Ag₁₆HgCd₇Si₈S₃₂ [Cm, No. 8], pH: 7
functional: a Pourbaix diagram (r2SCAN, with tabulated energies of ions and oxides)
ΔG_pbx (pH 7, 1.23 V): 4.20 eV/atom
fraction of atoms, not counting oxygen and hydrogen, that pass into solution or the gas phase at pH 7 and a potential of 1.23 V: 100 %
volume ratio of oxygen-containing solid products to the parent phase at pH 7 and 1.23 V: 0.0

Ni5Pd7 [C2/m], pH: 7
functional: a Pourbaix diagram (r2SCAN, with tabulated energies of ions and oxides)
ΔG_pbx (pH 7, 1.23 V): 1.58 eV/atom
fraction of atoms, not counting oxygen and hydrogen, that pass into solution or the gas phase at pH 7 and a potential of 1.23 V: 42 %
volume ratio of oxygen-containing solid products to the parent phase at pH 7 and 1.23 V: 1.1

Sr₈Y₃Cu₈BeNb₄O₃₂ [P1, No. 1], pH: 7
functional: a Pourbaix diagram (r2SCAN+U, with tabulated energies of ions and oxides)
ΔG_pbx (pH 7, 1.23 V): 0.24 eV/atom
fraction of atoms, not counting oxygen and hydrogen, that pass into solution or the gas phase at pH 7 and a potential of 1.23 V: 33 %
volume ratio of oxygen-containing solid products to the parent phase at pH 7 and 1.23 V: 0.6

Hf7MoO16 [P1], pH: 7
functional: a Pourbaix diagram (r2SCAN, with tabulated energies of ions and oxides)
ΔG_pbx (pH 7, 1.23 V): 0.13 eV/atom
fraction of atoms, not counting oxygen and hydrogen, that pass into solution or the gas phase at pH 7 and a potential of 1.23 V: 12 %
volume ratio of oxygen-containing solid products to the parent phase at pH 7 and 1.23 V: 0.9

V₃B₂ [P4/mbm, No. 127], pH: 7
functional: a Pourbaix diagram (r2SCAN, with tabulated energies of ions and oxides)
ΔG_pbx (pH 7, 1.23 V): 6.49 eV/atom
fraction of atoms, not counting oxygen and hydrogen, that pass into solution or the gas phase at pH 7 and a potential of 1.23 V: 100 %
volume ratio of oxygen-containing solid products to the parent phase at pH 7 and 1.23 V: 0.0

FeNi₇ [Fm-3m, No. 225], pH: 7
functional: a Pourbaix diagram (r2SCAN, with tabulated energies of ions and oxides)
ΔG_pbx (pH 7, 1.23 V): 2.58 eV/atom
fraction of atoms, not counting oxygen and hydrogen, that pass into solution or the gas phase at pH 7 and a potential of 1.23 V: 81 %
volume ratio of oxygen-containing solid products to the parent phase at pH 7 and 1.23 V: 0.4